Calculated properties

crystal  symmetry  theory  calculated band gap [eV]  experiment
Co$_{4}$CuO$_{5}$  P$\bar{1}$  r²SCAN+U  1.07  -
Cd$_{3}$Li$_{8}$K$_{8}$S$_{11}$  I$\bar{4}$m2  r²SCAN+rVV10  1.90  -
Zn$_{2}$SrP$_{2}$  I4/mmm  HSE  0.93  Zn2SrP2 (P-3m1): band gap = 1.7 eV (powder, diffuse reflectance)
CdHgCs$_{2}$Cl$_{6}$  Fm$\bar{3}$m  HSE  1.74  -
TiBe$_{2}$La$_{2}$O$_{7}$  P2$_{1}$  DD-r²SCANH with spin-orbit coupling  6.49  -
GdNiBi  F-43m  r²SCAN  0.36  -
HfCaF$_{6}$  Cmcm  HSE  9.39  -
MoNi$_{6}$O$_{8}$  Fm$\bar{3}$m  r²SCAN+U  1.44  -
Li2CaSn  Fm-3m  HSE  0.06  -
SrBeNCl  Cmce  HSE  3.04  -
rhombohedral Bi$_{2}$Se$_{3}$  R$\bar{3}$m  HSE06+D3  0.75  band gap = 0.27 eV (tetradymite, 298 K)
BaSi2O4S  F-43m  HSE  3.73  -
VTi$_{2}$H$_{6}$  I4/mmm  GGA-PBE  0.00  -
Pb$_{5}$PdCs$_{3}$Te  P2$_{1}$/m  r²SCAN+rVV10  0.00  -
Mn$_{2}$Rb$_{3}$Cl$_{7}$  I4/mmm  r²SCAN+rVV10  3.68  -
Pb$_{3}$Zn$_{3}$TeO$_{14}$P$_{2}$  P321  DD-r²SCANH with spin-orbit coupling  5.53  band gap = 4.9 eV (trigonal)